Simulation summary

1. TlBa2LaHf4O12 (space group Pm, monoclinic): G0W0@r²SCAN, before the exciton calculated G₀W₀ quasiparticle gap (excitonic effects neglected) 5.08 eV
2. BaSi2O2N2 (space group P2_1/c, monoclinic): an estimate of Ce³⁺'s light (r²SCAN+U ΔSCF and a learned potential's force constants, scaled to measurement) estimated Ce³⁺ 5d→4f emission energy 3.35 eV
3. RhNb2O6 (space group P42/mnm): r2SCAN volume 11.5 Å³/atom
4. Co3NiCu8 (space group P-3m1): r2SCAN total magnetic moment per atom 0.00 Bohr magnetons per atom
5. K2MgSiS4 (space group P4/nbm, tetragonal): r²SCAN+rVV10 D_calc 2.32 g cm⁻³, energy relative to competing phases 66 meV atom⁻¹, cohesive energy Ec 3.94 eV atom⁻¹
6. BaAl2Te4 (space group P2/m, monoclinic): r²SCAN+rVV10 total magnetic moment per atom 0.00 Bohr magnetons per atom
7. Ti24N31 (space group C2/m, monoclinic): r2SCAN Wulff shape elongation 1.19, equilibrium crystal shape (ECS) flatness 9.75, percentage of total facet area from the dominant form in the equilibrium morphology 84 %, Wulff-averaged surface energy 0.28 J m-2, equilibrium morphology sphericity 0.42
8. SnTe8 (space group P3121): HSE06 calculated band gap 0.00 eV
9. Zn3In2GaAs3Te3 (space group Pmm2, orthorhombic): r²SCAN+rVV10 formation energy per atom -0.44 eV atom⁻¹
10. LaAl3O6 (space group C2/c): HSE06 calculated direct gap Eg^dir 5.82 eV
11. Cu4In3AlSe8 (space group P1, triclinic): r²SCAN+rVV10 volume 23.5 Å³/atom
12. Tm4Si2O7S3 (space group I41/amd): r2SCAN (remark: 4f moments left out) total magnetic moment per atom 0.00 Bohr magnetons per atom
13. KPtGa6 (space group P4/mmm, tetragonal), (201) facet: r²SCAN+rVV10 work function 3.57 eV
14. Cu9Mg4Cd2Sb3O18 (space group C2/m, monoclinic): r²SCAN+rVV10 formation energy per atom -1.51 eV atom⁻¹
15. FeCoPt (space group Imm2): r2SCAN maximum local magnetic moment 3.18 Bohr magnetons, saturation magnetization 1.62 T, spin polarization ratio at the Fermi energy (absolute value) 43 %, FM stabilisation energy against the most favourable competing order 35 meV per magnetic atom
16. K2AgBi (space group Cmcm), (100) surface: r²SCAN+rVV10 ionization energy 2.24 eV
17. BaAg2SiSe3S (space group Cm, monoclinic), (021) facet: r²SCAN+rVV10 surface energy per unit area 0.46 J m-2
18. Mn3Pd6Pb (space group P4/mmm, tetragonal), (001) facet: r2SCAN (remark: on the Pd side of (001), S next to Pd, H to Mn and Pd) DFT-r2SCAN energy of side-by-side H2S dissociation products -1.37 eV
19. Li5MgNbN4 (space group Pmmn, orthorhombic): HSE06 calculated band gap 3.92 eV
20. La32RuBi15Sb16 (space group Pm-3m): r²SCAN+rVV10 bulk modulus K 56 GPa
21. LiDyO2 (space group R-3m, rhombohedral): r²SCAN+rVV10 (remark: 4f moments left out) total magnetic moment per atom 0.00 Bohr magnetons per atom
22. SbAsTe3 (space group P31c): HSE06 calculated direct gap Eg^dir 0.70 eV
23. Bi(TeO3)I (space group P21/c): r²SCAN+D4 D_calc 6.71 g cm⁻³, energy relative to competing phases -8 meV atom⁻¹
24. Sr5Pt2CuAgSb4Cl2 (space group P3m1, trigonal): r²SCAN+rVV10 volume 28.0 Å³/atom
25. Li6O2Te (space group Fd-3m): r2SCAN D_calc 2.83 g cm⁻³, energy relative to competing phases 37 meV atom⁻¹, cohesive energy Ec 3.62 eV atom⁻¹
26. full-Heusler Fe2TaAl (space group Fm-3m, cubic): r2SCAN total magnetic moment per atom 0.00 Bohr magnetons per atom
27. IrPd3Pt4Si4 (space group P-43m): OFR2 volume 15.1 Å³/atom
28. RuIr2Zn9 (space group R-3m, rhombohedral), (0001) facet: r2SCAN work function 4.73 eV
29. Be2Sn3Se3S3Cl4 (space group P-1, triclinic), (01-1) facet: r2SCAN surface energy per unit area 0.18 J m-2
30. LiCaPr5C2Br10 (space group Cm, monoclinic): r2SCAN elastic shear modulus 14 GPa, E 36 GPa
31. CsPa3O8 (space group Cmcm, orthorhombic): r²SCAN+rVV10 volume 20.4 Å³/atom
32. In2AlAs3 (space group Pmn2_1, orthorhombic): r²SCAN+rVV10 formation energy per atom -0.43 eV atom⁻¹